How well do first-principles methods describe SrPt3Al2 (P6/mmm)?

Lattice constant c
- calculated, PBEsol: 3.937 Å
- calculated, r2SCAN: 3.918 Å
- expt.: 3.894 Å (293 K, diffraction)

Volume
- calculated, PBEsol: 17.97 Å³/atom
- calculated, PBE: 18.63 Å³/atom
- calculated, r2SCAN: 18.24 Å³/atom
- calculated, HSE06: 18.19 Å³/atom
- calculated, mBEEF: 17.84 Å³/atom
- calculated, rMS-RPBEl: 18.28 Å³/atom
- calculated, SCAN: 17.62 Å³/atom
- calculated, LDA: 17.64 Å³/atom
- calculated, optB88-vdW: 18.61 Å³/atom
- calculated, PET-OMat-S (machine-learned potential): 18.55 Å³/atom
- calculated, rev-vdW-DF2: 18.46 Å³/atom
- calculated, PET-MAD-S 1.6 (machine-learned potential): 18.31 Å³/atom
- calculated, HISS: 18.05 Å³/atom
- expt.: 18.02 Å³/atom (293 K, diffraction)

Lattice constant a
- calculated, PBEsol: 5.621 Å
- calculated, r2SCAN: 5.679 Å
- expt.: 5.663 Å (293 K, diffraction)